DFT results

## ordered BiSbSe1.5Te1.5 (Cm), two-dimensional crystal, 2 layers
PBE+D3(BJ) results
cleavage energy: 0.44 J/m2

## wurtzite zinc sulphide (P6_3mc)
DFT (PBEsol) results
static dielectric constant: 8.8
observed: ZnS (phase not stated): static permittivity = 8.37 (single crystal, eps11 component)

## Ga2Al2GeO8 (C2/m), (001) surface plane, 22.9 Å film
WC results
ionization potential: 6.76 eV

## ordered Zr0.2Ti0.8N (Immm), (001) surface plane, 7.6 Å film
DFT (PBEsol) results
surface energy: 2.97 J/m2

## zirconium diselenide (P-3m1)
DFT-LDA results
volume: 23.4 Å³/atom

## AgAu (P63/mmc)
DFT (PBEsol) results
formation energy: -0.03 eV/atom
observed: Ag0.5Au0.5 (alloy, Fm-3m): formation enthalpy = -0.95 kcal/mol, or -0.0412 eV/atom (solid solution)

## Ag2CuSn (Pmn2_1)
DFT-LDA results
density of states within about 0.2 eV of the Fermi level: 0.254 states/eV per atom

## Mg2Zn3O5 (R3m)
HSE06@PBE results
calculated widest gap near the Fermi level: 2.933 eV
calculated gap between filled and empty levels: 2.933 eV
observed: Zn0.6Mg0.4O (alloy, wurtzite, P63mc): optical gap = 4.35 eV (film, 298 K, approximate, excitonic absorption edge, barrier layers, optical transmittance)

## GeBiSbTe4 (R3m), two-dimensional crystal, 2 layers
HSE06@PBE results
calculated band gap: 0.78 eV
observed: bulk GeBiSbTe4 (trigonal, R-3m): band gap = 0.2 eV

## HfTaN2 (P-6m2), (11-20) surface plane, 7.5 Å film
DFT (PBE) results
work function: 4.06 eV

## BaAgBi (P6_3/mmc), (11-20) surface plane, 7.4 Å film
DFT (PBE) results
work function: 3.62 eV

## BaCaSi4 (C2221), (110) surface, 13.0 Å film
DFT (PBEsol) results
work function: 2.76 eV

## ordered In0.25Ga0.75S (P3m1), neutral In vacancy (VIn), 32-atom cell
HSE06 hybrid DFT results
remark: doubtful
calculated widest gap near the Fermi level: 0.341 eV
net spin moment of the cell: 1 μB

## NiPS4 (C2/m), two-dimensional crystal, 1 layer
rVV10 results
cleavage energy: 0.38 J/m2

## Ta3WN4 (P-6m2), Mo incorporated on the Ta sublattice (MoTa) (site 2 of 2), 1 in 12
r2SCAN meta-GGA results
lattice constant a: 2.923 Å
lattice constant c: 11.49 Å
mean distance from the doped site to its 6 nearest neighbours: 2.225 Å
change in volume per atom: -0.399 %

## Mo2Cr (I4/mmm)
DFT (PBE) results
volume: 14.4 Å³/atom

## KNa2Cl3 (Immm)
r2SCAN+D3(BJ) results
calculated band gap: 5.81 eV

## cadmoselite (cadmium selenide), (11-20) surface plane, 8.6 Å film
HSE06@PBE results
calculated smallest direct gap: 2.371 eV
observed: bulk CdSe (α, P63mc): band gap = 1.74 eV (298 K)

## KBe2BO3F2 (R32), Cl substituting for F, 1 in 8
revPBE results
calculated widest gap near the Fermi level: 6.161 eV
calculated gap between filled and empty levels: 6.161 eV
observed: undoped KBe2BO3F2 (R32): optical gap = 8.43 eV (UV absorption edge)

## ZnSiN2 (R-3m), (11-20) surface, 5.7 Å film
DFT (PBE) results
surface energy: 1.24 J/m2

## Hf4Ti4C5 (C2/m)
r2SCAN meta-GGA results
mean distance from Hf to its 3 nearest neighbours: 2.229 Å
mean distance from Ti to its 3 nearest neighbours: 2.166 Å

## CdMg2O3 (I-4m2)
r2SCAN+D3(BJ) results
calculated widest gap near the Fermi level: 1.950 eV
calculated gap between filled and empty levels: 1.950 eV

## ordered ZnS0.5Se0.5 (R3m), (11-20) surface plane, 7.8 Å film
PBE+D3(BJ) results
electron affinity: 3.62 eV

## Zn5Se4Te (I-4m2)
BLYP+D3(BJ) results
calculated band gap: 1.06 eV